DFT results

[r2SCAN] Ca5Si3 (I4/mcm): Ca-3d N(E_F) per eV per Ca atom = 0.16, Si-3p N(E_F) per eV per Si atom = 0.35
[r2SCAN] ordered Hf0.75Zr0.25Nb2 (R3m, #160): formation enthalpy = 0.1 eV atom⁻¹
[r2SCAN+U] CaCrP4O12 (C2/c, #15): Cr magnetic moment = 3.13 μB
[r2SCAN+U+rVV10] KNaFeBr4 (P21): V/N = 30 A^3/atom
[r2SCAN] CsNaU2O7 (P4/mmm): formation enthalpy = -3.0 eV atom⁻¹
[r2SCAN] FeCoGaSi (F-43m): interband ε_2 at 0.5 eV = 24, interband ε_2 at 0.75 eV = 22, interband ε_2 at 1 eV = 24, interband ε_2 at 1.25 eV = 25, interband ε_2 at 1.5 eV = 26, interband ε_2 at 2 eV = 19
[r2SCAN] intermetallic Sc5TiNi6 (Immm, #71): compression modulus = 120 GPa
[r2SCAN] lanthanum nickel germanide (La5NiGe3) (P63/mcm, #193): density of states at the Fermi level = 0.77 per eV per atom
[r2SCAN+rVV10 shifted to the HSE06 gap] CaLaCuTeSe2 (Cmcm): calculated offset of the absorption onset above the band gap = 0.72 eV, energy at which direct absorption first reaches 10 per micrometre = 3.13 eV, absorption coefficient at 589 nm from direct transitions = 0.37 per μm, limiting efficiency of a 0.5-micrometre-thick solar cell based on the direct absorption spectrum = 13.2 %
[r2SCAN] double perovskite Ca2InNbO6: stiffness coefficient c44 = 92.2 GPa, stiffness coefficient c55 = 77.2 GPa, stiffness coefficient c66 = 82.4 GPa, stiffness coefficient c15 = 0.7 GPa, stiffness coefficient c25 = -5.7 GPa, stiffness coefficient c35 = 10.7 GPa
[r2SCAN+rVV10] C24H20Mn3N10O10 (P-1, #2): electron m* at 21° relative to [11−1] = 3.9 mₑ, electron m* at 13° relative to [1−1−1] = 7.2 mₑ, electron m* at 21° relative to [101] = 32 mₑ
[r2SCAN+rVV10] C21H19N3O4 (P1): V/N = 9 A^3/atom [lab value: volume = 9.62 Å³/atom (113 K, diffraction)]
[r2SCAN shifted to the HSE06 gap] MgHF (Pmn21, #31): static index of refraction (electronic only) = 1.56, electronic dielectric constant = 2.43, index of refraction n for 589 nm light = 1.58, optical birefringence (λ → ∞) = 0.079, Δn at 589 nm = 0.088, constringence = 43
[r2SCAN+rVV10 shifted to the HSE06 gap] PdBrCl3 (P1, #1): RI at 589 nm (44° from the c axis) = 2.74, refractive index at 589 nm for light polarized at 40° to a = 3.36, refractive index for 589 nm light polarised at an angle of 41° to the b-axis = 4.05
[r2SCAN] calcium platinum phosphide (Ca3Pt2P4) (C2/m, #12): Bader volume averaged over Ca sites = 13.1 Å3, Bader volume averaged over Pt sites = 25.5 Å3, Bader volume averaged over P sites = 21.1 Å3
[HSE06] lithium scandium vanadium fluoride (LiScVF6) (P42nm, #102): max abs(m) in V atomic spheres = 2.27 μB
[r2SCAN] holmium yttrium nitride (Ho3YN4) (Pm-3m, #221): V/N = 14 A^3/atom
[r2SCAN] Ba2CaWN4 (Pmmn): EFG V_zz (Ba) = 15.0 ×10²¹ V/m², Ba-site field-gradient asymmetry parameter = 0.59, magnitude of the Ba quadrupole coupling constant = 85.6 MHz, highest nuclear quadrupole resonance frequency of barium = 45.2 MHz, EFG V_zz (Ca) = -3.67 ×10²¹ V/m², Ca-site field-gradient asymmetry parameter = 0.33
[r2SCAN shifted to the HSE06 gap] Ge2Ta2O8(SO4) (Cc, #9): energy at which direct absorption first reaches 1 per micrometre = 6.02 eV, calculated offset of the absorption onset above the band gap = 0.12 eV, energy at which direct absorption first reaches 10 per micrometre = 6.39 eV, absorption coefficient at 589 nm from direct transitions = 0.00 per μm, limiting efficiency of a 0.5-micrometre-thick solar cell based on the direct absorption spectrum = 0.0 %
[r2SCAN+rVV10] C16H14CdN6 (P21/c, #14): electron density-of-states effective mass = 9.5 mₑ, N_c at 300 K = 7.3e+20 cm^-3, splitting between the lowest and second-lowest conduction bands = 0.00 eV, hole effective mass = 11 mₑ, m_h* (DOS) = 12 mₑ, valence band effective density of states N_v at 300 K = 1e+21 cm^-3
[r2SCAN] intermetallic YZr2Al6 (P6/mmm, #191): Y-4d N(E_F) per eV per Y atom = 0.41, Zr-4d N(E_F) per eV per Zr atom = 0.73, Al-3p N(E_F) per eV per Al atom = 0.12
[r2SCAN] K4Sc3US8 (R-3m): average net Bader charge per K atom = 0.80 e, average net Bader charge per Sc atom = 1.87 e, average net Bader charge per U atom = 1.99 e, average net Bader charge per S atom = -1.35 e
[r2SCAN + SOC] potassium silver fluoride (K4AgF5) (I4/m, #87): spin-orbit-induced spin splitting in the valence band = 0.00 meV, k-linear spin-splitting coefficient of the valence band = 0.00 eV Å, spin-orbit-induced spin splitting in the conduction band = 0.00 meV, conduction band spin splitting parameter α_c = 0.00 eV Å
[r2SCAN] Y6Pd2In (Immm): calculated band gap E_g = 0.0 eV